DFT results

## Ca2BN2(N3) (space group R-3m)
r²SCAN, of the electrons alone, at long wavelengths results
refractive index (RI): 1.797
birefringence Δn: 0.348

## CsBrO3 (space group R3m)
r²SCAN, of the electrons alone, at long wavelengths results
refractive index (RI): 1.648
birefringence Δn: 0.122
measured: refractive index = 1.601 (powder, at 589 nm, along c, grain immersion in white light)

## Tl2HgBr4 (space group P4/mmm)
r²SCAN, of the electrons alone, at long wavelengths results
refractive index (RI): 2.322
birefringence Δn: 0.129

## NaAlF4 (space group R-3m)
r²SCAN, of the electrons alone, at long wavelengths results
refractive index (RI): 1.313
birefringence Δn: 0.009

## CaNH (space group Pnma)
r²SCAN, of the electrons alone, at long wavelengths results
refractive index (RI): 2.084
birefringence Δn: 0.097

## Ca(SCN)2 (space group P21/c)
r²SCAN, of the electrons alone, at long wavelengths results
refractive index (RI): 1.770
birefringence Δn: 0.486

## alpha-Mg2P2O7
r²SCAN, of the electrons alone, at long wavelengths results
refractive index (RI): 1.610
birefringence Δn: 0.018
measured: refractive index = 1.602

## CsLiMoO4 (space group F-43m)
r²SCAN, of the electrons alone, at long wavelengths results
refractive index (RI): 1.570
birefringence Δn: 0.000

## Na2S2O8 (space group P-1)
r²SCAN, of the electrons alone, at long wavelengths results
refractive index (RI): 1.523
birefringence Δn: 0.139

## CaSiO3 (space group Cmcm)
r²SCAN, of the electrons alone, at long wavelengths results
refractive index (RI): 1.648
birefringence Δn: 0.040
measured: CaSiO3 (amorphous): refractive index = 1.628 (at 589 nm); CaSiO3 (wollastonite, triclinic, P-1): size of the birefringence = 0.014 (at 589 nm, natural mineral)

## BaCa2TiO5 (space group Immm)
r²SCAN, of the electrons alone, at long wavelengths results
refractive index (RI): 2.087
birefringence Δn: 0.052

## TaRuAs (space group F-43m)
PBEsol, of the electrons alone, at long wavelengths results
refractive index (RI): 4.470
birefringence Δn: 0.000

## ScO(OH) (space group Cmc21)
r²SCAN, of the electrons alone, at long wavelengths results
refractive index (RI): 1.857
birefringence Δn: 0.158

## Ba2PdTiO6 (space group Fm-3m)
r²SCAN, of the electrons alone, at long wavelengths results
refractive index (RI): 2.980
birefringence Δn: 0.000

## BiScMoO6 (space group Pca21)
r²SCAN, of the electrons alone, at long wavelengths results
refractive index (RI): 2.330
birefringence Δn: 0.079

## Na5Si(PO4)3 (space group R32)
PBEsol, of the electrons alone, at long wavelengths results
refractive index (RI): 1.604
birefringence Δn: 0.007